r²SCAN predicts that a neutral Zr vacancy defect (VZr) in rhombohedral hafnium zirconium nitride (Hf3Zr2N5) (space group R-3m, #166) (30 atoms per supercell, pure elements as reference) has an energy of formation of 2.14 eV. DFT-LDA gives trigonal Si3CGe2 (space group P3m1, #156) a density of states N(E) averaged over approximately E_F ± 0.4 eV of 0.140 states/eV per atom. optB88-vdW predicts that a neutral Nb vacancy in Nb2VCN2 (space group I4/mmm) (30-atom cell) has a density of states N(E) averaged over approximately E_F ± 0.4 eV of 0.441 states/eV per atom. rSCAN gives cubic cesium potassium chloride (CsK3Cl4) (space group Pm-3m, #221) (remark: doubtful) an orientationally averaged effective hole mass (harmonic average) of 1.395 m0. PBE0@PBE gives cassiterite (tin dioxide) a theoretical energy gap of 3.54 eV. In the lab, SnO2 (P42/mnm) shows a band gap of 3.5 eV (rutile). GGA-PBEsol gives a neutral interstitial H atom (H_i) in alpha-PbO2-type germania (supercell size: 24 atoms) a greatest distance moved by any host atom of 0.144 Å. r²SCAN predicts that a (11-20) slab of trigonal MgZnSSe (space group P3m1, #156) (8.0 Å thin film) has a surface energy per unit area of 0.48 J/m². PET-OMAD-S (machine-learned potential) gives Si-site In (InSi) (10-fold site) in orthorhombic titanium tantalum silicide (TiTaSi4) (space group F222, #22) (site fraction 1/24) a substitutional energy of 1.80 eV. HSE06@PBE predicts that NaLaCd4P4 (space group P2/m) has a theoretical smallest valence-to-conduction band gap at the same k-point of 1.512 eV. LAK predicts that PtPd2NiGe4 (space group Pm) has a density of states N(E) averaged over approximately E_F ± 0.4 eV of 0.266 states/eV per atom. r²SCAN gives orthorhombic hafnium tungsten titanium oxide (HfWTi2O8) (space group Cmm2, #35) a density of states N(E) averaged over approximately E_F ± 0.4 eV of 0.272 states/eV per atom, a degree of spin polarisation around E_F of 71.15 % and a highest spin moment of any atom of 0.954 Bohr magnetons. GGA-PBEsol gives cubic cobalt nickel hydride (CoNi3H4) (space group Pm-3m, #221) a density of states N(E) averaged over approximately E_F ± 0.4 eV of 0.795 states/eV per atom, a degree of spin polarisation around E_F of -29.43 %, a highest spin moment of any atom of 0.644 Bohr magnetons and a formation energy referenced to the Fm-3m phases of NiH and CoH of 31.50 meV per atom. GGA-PBE predicts that Ni2AuSn (space group Cmcm) has a theoretical energy gap of 0.00 eV. DFT-LDA gives a (0001) slab of trigonal Au-Mg compound Au3Mg2 (space group P-3m1, #164) (5.6 Å thin film) (remark: doubtful) a density of states N(E) averaged over approximately E_F ± 0.2 eV of 0.339 states/eV per atom. GGA-PBE gives a neutral Te-on-Pt antisite in PtNiTe2 (space group P-3m1) (36-atom cell, from the pure elements) (remark: doubtful) an energy of formation of 2.20 eV. r²SCAN predicts that a neutral interstitial H atom (H_i) in tetragonal strontium copper sulfide (SrCu2S2) (space group I4/mmm, #139) (45 atoms per supercell, pure elements as reference) (remark: doubtful: it includes the strain energy of another functional's geometry) has an energy of formation of 1.78 eV. GGA-PBE predicts that the (11-20) surface of VTaC2 (space group R-3m) (4.6 Å film) has a density of states N(E) averaged over approximately E_F ± 0.2 eV of 0.634 states/eV per atom. GGA-PBEsol gives a two-dimensional crystal of 3R-niobium disulfide (space group R3m, #160) (layer count 4) a density of states N(E) averaged over approximately E_F ± 0.2 eV of 0.923 states/eV per atom. GGA-PBEsol gives Te-site I (ITe) in tetragonal Pb2TeS (space group P4/mmm, #123) (site fraction 1/8) a theoretical ε(lowest unoccupied) − ε(highest occupied) of 0.000 eV. HSE06@PBE predicts that the (100) surface of GaNO4 (space group I-4) (9.1 Å film) has an EA of 3.98 eV. MACE-MPA-0 (machine-learned potential) predicts that Li4SnGe3N4O4 (space group P1) has a transverse acoustic velocity v_T in polycrystalline form of 3.494 km s⁻¹ and a θ_D^el of 503.9 K. GGA-PBE gives a (11-20) slab of trigonal LiAlS2 (lithium aluminum disulfide) (space group P3m1, #156) (7.5 Å thin film) a VBM depth below vacuum of 6.30 eV. r²SCAN predicts that the (101) surface of RuNiSi4 (space group P4/mmm) (9.6 Å film) (remark: doubtful: it includes the strain energy of another functional's geometry) has a surface energy per unit area of 1.30 J/m². RPBE gives rhombohedral Zr-Ta compound Zr2Ta3 (space group R-3m, #166) a density of states N(E) averaged over approximately E_F ± 0.2 eV of 1.629 states/eV per atom. r²SCAN+rVV10 gives orthorhombic tantalum tungsten molybdenum silicide (TaWMo2Si8) (space group Pmmm, #47) a density of states N(E) averaged over approximately E_F ± 0.4 eV of 0.200 states/eV per atom. PBEsol+D3 predicts that neutral Sb on the Se site (SbSe) (next to 3 Sb) in rhombohedral BiSbSe3 (space group R3m, #160) (35-atom supercell at -0.5% equibiaxial strain parallel to (0001), pure elements as reservoirs) (remark: doubtful: it includes the strain energy of another functional's geometry) has an energy of formation of 0.95 eV. GGA-PBE gives a (010) slab of orthorhombic Ni2GeSi (space group Pmc2_1, #26) (16.9 Å thin film) a density of states at the Fermi level of 0.463 states/eV per atom. GGA-PBE predicts that a (11-20) slab of rhombohedral Rh-Co compound RhCo (space group R-3m, #166) (5.3 Å thin film) has a net magnetic moment μ of 1.47 μB per atom. HSE06@PBE gives a two-dimensional crystal of trigonal Ga2TeSe (space group P3m1, #156) (layer count 2) a theoretical energy gap of 1.60 eV. In experiments on GaTe0.5Se0.5 (alloy, monoclinic, C2/m), the band gap is 1.8 eV (nanostructure, photoluminescence). GGA-PBE predicts that orthorhombic SnPb5S4Se2 (space group Cmmm, #65) has a formation energy referenced to the I4/mmm phases of Pb3S2Se and Sn3S2Se of -1.061 meV per atom. GGA-PBEsol predicts that monoclinic sodium indium cobalt oxide (Na3InCo2O6) (space group C2/m, #12) has a mean Co–neighbor distance (6 nearest neighbors) of 1.962 Å and a mean In–neighbor distance (6 nearest neighbors) of 2.153 Å. GGA-PBEsol gives the (110) surface of Fe2Ni (space group I4/mmm) (8.6 Å film) a ⟨d_NN⟩ of 2.425 Å, a distance between the top and bottom atomic planes of the slab of 6.872 Å and a minimum interatomic distance of 2.407 Å.